[hybrid DFT (HSE06)] rhombohedral Lu6MoO12 (R-3, No. 148): bulk modulus = 160 GPa
[BLYP] Sr2IrPtSi2 (P-4m2, No. 115): bulk modulus = 33 GPa
[hybrid DFT (HSE06)] Ti2InTe4 (P2/m, No. 10): bulk modulus = 28 GPa
[PET-OMAD-S (machine-learned potential)] ordered LiCd0.5Mg0.5 (F-43m, No. 216): bulk modulus = 32 GPa
[MACE-MPA-0 (machine-learned potential)] CaBi3Fe3TiO12 (R3): bulk modulus = 105 GPa
[hybrid DFT (HSE06)] TaIr3Al2 (P4/mmm, No. 123), at 5 GPa: bulk modulus = 299 GPa
[MACE-MPA-0 (machine-learned potential)] Ru3Ni2 (R-3m, No. 166): bulk modulus = 250 GPa
[PET-MAD-S 1.6 (machine-learned potential)] B2 MgLa: bulk modulus = 33 GPa
[DFT (r2SCAN)] TiCu2Al (Fm-3m, No. 225): bulk modulus = 149 GPa
[DFT-PBEsol] W2MnPd9 (P4/mmm, No. 123): bulk modulus = 215 GPa
[DFT-PBEsol] LiTaOsSn (F-43m): bulk modulus = 189 GPa
[hybrid DFT (HSE06)] MgZrZn (P4/nmm, No. 129): bulk modulus = 65 GPa
[rev-vdW-DF2] CuH4WNTe4 (I-4): bulk modulus = 20 GPa
[DFT-PBEsol] AlAsO4 (C222_1, No. 20), on the lattice of GaAsO4: bulk modulus = 14 GPa; vs experimental value: unstrained AlAsO4 (low-quartz type, P3121): bulk modulus = 36 GPa (single crystal, single-crystal X-ray diffraction in diamond-anvil cell)
[DFT-PBEsol] HfZr2Ru4Ge2Si2 (Immm, No. 71): bulk modulus = 202 GPa
[PET-MAD-S 1.6 (machine-learned potential)] SrMgSb (I4/mmm, No. 139): bulk modulus = 38 GPa
[DFT-PBEsol] SrAuAs (P-6m2): bulk modulus = 64 GPa
[AM05] α-YSF: bulk modulus = 115 GPa
[SevenNet-l3i5 (machine-learned potential)] HfTiRhCu3 (P4mm, No. 99): bulk modulus = 138 GPa
[PET-OMat-S (machine-learned potential)] FeMnPt4Ni4 (P4mm) (remark: not the ground state): bulk modulus = 235 GPa
[GFN1-xTB (tight binding)] ordered In0.2Ga0.8P (Cm, No. 8): bulk modulus = 71 GPa
[DFT-PBEsol] TiVGe2 (Pmm2, No. 25): bulk modulus = 149 GPa
[DFT-PBEsol] Pb5MgSe3S3 (P4/mmm): bulk modulus = 55 GPa
[PET-OMAD-S (machine-learned potential)] AuZn2Pb (P4/mmm, No. 123): bulk modulus = 71 GPa